Task: estimate the r²SCAN result for LaSn [Pnma].
Answer: density 6.63 g/cm³, energy above competing phases -19 meV/atom, cohesive energy 4.51 eV/atom and states at Fermi level 0.65 per eV per atom

Q: What does r²SCAN+rVV10 give for SF6 (sulfur hexafluoride) [P-3m1]?
A: The volume is 12 Å³ per atom.
As measured, SF6 (P-3m1) has a volume of 12.78 Å³/atom (diffraction).

Task: estimate the HSE06 result for MgHfTa2O8 [C2/c].
Answer: electronic permittivity 4.11, lowest optical vibration at Γ 72 cm⁻¹ and highest vibration at Γ, with the longitudinal shift 864 cm⁻¹

Q: What does r²SCAN give for Ni3ZnGaAl [P3m1]?
A: The bulk modulus is 174 GPa.

Task: estimate the HSE06 result for MgNi2O3 [Immm].
Answer: theoretical least direct gap 5.00 eV, density 5.75 g/cm³ and energy above competing phases 4 meV/atom

Q: What does r²SCAN give for HfGeSi [Cmcm]?
A: The bulk modulus is 127 GPa.

Task: estimate the r²SCAN+rVV10 result for YIrO4 [P21/c].
Answer: formation energy -2.2 eV per atom

Q: What does r²SCAN give for Ca2Sc5As5S2 [I4/mmm]?
A: The volume is 21 Å³ per atom.

Q: What does r²SCAN give for MgGe2SeCl4 [P3m1]?
A: The formation energy is -1.1 eV per atom.

Q: What does HSE06 give for CsLa2AgSe4 [R3m]?
A: The theoretical band gap is 2.4 eV.

Task: estimate the r²SCAN result for the (11-20) surface of Co2Ge3 [P-3m1].
Answer: work function 4.6 eV

Q: What does r²SCAN+rVV10 give for 2H-barium manganite [P63/mmc]?
A: The mean surface energy of the equilibrium shape is 1.02 J/m², the share of the equilibrium shape on its main form of face is 64 %, the flatness of the equilibrium shape is 1, the elongation of the equilibrium shape is 1.88, the sphericity of the equilibrium shape is 0.88 and the formation energy of a 5 nm particle is -2.577 eV per atom.

Q: What does HSE06 give for La2HfO5 [C2/c]?
A: The net magnetic moment is 0.0 μB per atom.

Q: What does r²SCAN give for Ba2Gd2Co6B6Br [I4/mmm]?
A: The density is 7.13 g/cm³, the energy above competing phases is 27 meV/atom, the cohesive energy is 5.21 eV/atom and the states at Fermi level is 0.40 per eV per atom.

Task: estimate the r²SCAN+rVV10 result for Ba9H2F16 [I4/mmm] (remark: or more).
Answer: electron mass in the heaviest direction 50 mₑ and hole mass in the heaviest direction 50 mₑ

Q: What does r²SCAN give for Li2WN2 [P63/mmc]?
A: The net magnetic moment is 0.0 μB per atom.

Q: What does r²SCAN give for the (101) surface of Ta5GaSi3 [Pnma]?
A: The surface energy is 2.0 J/m².

Q: What does r²SCAN give for BaTi6Ta3C6O6 [C2/m]?
A: The volume is 13 Å³ per atom.

Task: estimate the r²SCAN+rVV10 result for Na3HI2 [C2/c].
Answer: volume 27 Å³ per atom

Task: estimate the r²SCAN result for K3Cu2Au11 [P21/m].
Answer: net magnetic moment 0.0 μB per atom

Q: What does HSE06 give for MgBeC [P63/mmc]?
A: The theoretical band gap is 1.2 eV.

Task: estimate the r²SCAN result for the (210) surface plane of MgAlO(BO3) [Pnma].
Answer: ionization potential 6.4 eV

Q: What does r²SCAN give for Ti2TaO2N [C2/m]?
A: The net magnetic moment is 0.0 μB per atom.

Q: What does r²SCAN give for BaPtZn [P4/nmm]?
A: The formation energy is -0.7 eV per atom.